BaAl2PbO6 in R-3
functional: B1WC
volume: 14.5 Å³/atom

C12H28NiP2Se4 in P2_1/c, No. 14, under 4.5 GPa
functional: r²SCAN+rVV10
volume: 8.5 Å³/atom
experiment: C12H28NiP2Se4 (P21/c) at ambient pressure: volume 10.85 Å³/atom (100 K, diffraction)

half-Heusler YNiBi
functional: PET-OMat-S+D3(BJ) (machine-learned potential)
volume: 21.9 Å³/atom

Sn2Pb2SeTe3 in Cmmm, No. 65, under 3 GPa
functional: TM
volume: 29.5 Å³/atom

Li7TaO6 in R3
functional: PET-OMat-S+D3(BJ) (machine-learned potential)
volume: 9.0 Å³/atom

Mg2MoInO6 in R3, No. 146
functional: r2SCAN
volume: 11.1 Å³/atom

Ba2UNiO6 in Fm-3m, No. 225
functional: HSE06
volume: 14.5 Å³/atom

ZrSi6C3Ge4 in Imm2, No. 44
functional: r2SCAN
volume: 16.6 Å³/atom

ScZr2Ag3Al3 in Amm2, No. 38
functional: PBEsol+SOC
volume: 18.3 Å³/atom

Ta4C3P in R-3m, No. 166
functional: LDA
volume: 12.0 Å³/atom

Sc2Ni4AlSi3 in P-4m2, No. 115
functional: r2SCAN
volume: 13.9 Å³/atom

CuGa2SbS2 in I-4m2
functional: r2SCAN
volume: 21.9 Å³/atom